Calculated properties

- TaGeC2 (space group P6_3mc), constrained to the TaSiC2 lattice: LDA density of states within about 0.2 eV of the Fermi level 0.301 states/eV per atom
- TaLi2SbO6 (space group R3), strained +3% in shear between [0001] and [11-20]: PBEsol mean distance to the nearest neighbour 1.964 Å, shortest distance from Li to its first shell of neighbours 1.970 Å, longest distance from Li to its first shell of neighbours 2.022 Å
- Pt2HgSe3 (space group P-3m1): PBE lattice constant a 7.500 Å, lattice constant c 5.457 Å, density 10.34 g/cm³, mean distance to the nearest neighbour 2.555 Å; vs measured: a = 7.348, c = 5.295 Å (powder X-ray diffraction), density 10.9 g/cm³ (jacutingaite, synthetic)
- NaCl-type yttrium monosulfide: PBE volume 21.1 Å³ per atom; vs measured: volume 20.65 Å³/atom (diffraction)
- ZnMgO2 (space group Pmc2_1): AM05 volume 12.0 Å³ per atom
- Cs3Bi (space group Fm-3m), on the lattice of Rb3Bi: PBEsol bulk modulus 16 GPa
- Sn3Si (space group P3m1): GFN1-xTB (tight binding) volume 30.8 Å³ per atom
- BaSrTi2O6 (space group Fm-3m), +2.25% shear strain between [001] and [110]: optB88-vdW electron effective mass 0.58 electron masses
- elpasolite ScNaCs2Br6 (space group Fm-3m): PBE volume 36.1 Å³ per atom
- B1 cesium chloride, uniaxially strained by -1% along [110]: HSE06 calculated smallest direct gap 6.332 eV; vs measured: unstrained CsCl (Pm-3m): band gap 8.3 eV
- Al2Y5LaO12 (space group Cm), strained +3.38% in shear between [001] and [010]: PBEsol (remark: doubtful) hole mass (harmonic mean over directions) 1.965 m_e
- InAlAsSb (space group Pmm2), +1.2% biaxial strain in the (001) plane: PBE longest distance from As to its first shell of neighbours 2.698 Å, strain normal to the (001) plane -1.220 %
- α-beryllium chloride, uniaxially strained by +4.5% along [001]: r2SCAN+D3(BJ) calculated smallest direct gap 7.306 eV
- aluminium niobate (space group P2_1): PBE (remark: doubtful) electron effective mass 2.55 electron masses
- ScMgGe2 (space group Amm2), biaxially strained by -1.6% in the (001) plane: PBEsol lattice constant a 3.686 Å, lattice constant b 3.976 Å, lattice constant c 10.05 Å, density 4.836 g/cm³, mean distance to the nearest neighbour 2.651 Å, shortest distance from Sc to its first shell of neighbours 2.746 Å
- WNbSe4 (space group P-6m2), biaxially strained by +3.6% in the (0001) plane: PBE+D3(BJ) density of states within about 0.2 eV of the Fermi level 0.491 states/eV per atom, energy relative to the unstrained cell 32.27 meV/atom, mean in-plane stress, positive in tension 6.764 GPa
- aluminum arsenide, biaxially strained by -1% in the (001) plane: MACE-MPA-0 (machine-learned potential) energy relative to the unstrained cell 1.449 meV/atom, mean in-plane stress, positive in tension -0.994 GPa
- Hf2SrCaO6 (space group Amm2): HSE06@PBE calculated smallest direct gap 5.726 eV
- Sc2InN3 (space group I4/mmm), +0.75% uniaxial strain along [110]: r2SCAN energy relative to the unstrained cell 0.537 meV/atom, uniaxial stress, positive in tension 2.120 GPa
- Pt3CoSiGe3 (space group Pm): r2SCAN volume 15.1 Å³ per atom
- Al4PAs2Sb (space group P3m1), constrained to the Ga4PAs2Sb lattice: PBEsol hole mass (harmonic mean over directions) 0.273 m_e, shear modulus (Hill average) 35.95 GPa, Young's modulus (Hill average) 92.51 GPa, elastic constant C11 125.4 GPa, elastic constant C12 50.46 GPa
- MnFeNi6 (space group P4/mmm): optB86b-vdW density of states within about 0.2 eV of the Fermi level 0.796 states/eV per atom, spin polarisation near the Fermi level -29.49 %, largest spin moment on one atom 3.214 μB
- wurtzite GaSb (space group P63mc): HSE06 calculated smallest direct gap 0.466 eV; vs measured: GaSb (P63mc): band gap 0.84 eV (nanostructure, monochromated valence EELS onset)
- Cs2AgTaS4 (space group Fddd), +3% uniaxial strain along [001]: MACE-MPA-0 (machine-learned potential) energy relative to the unstrained cell 1.724 meV/atom, uniaxial stress, positive in tension 0.530 GPa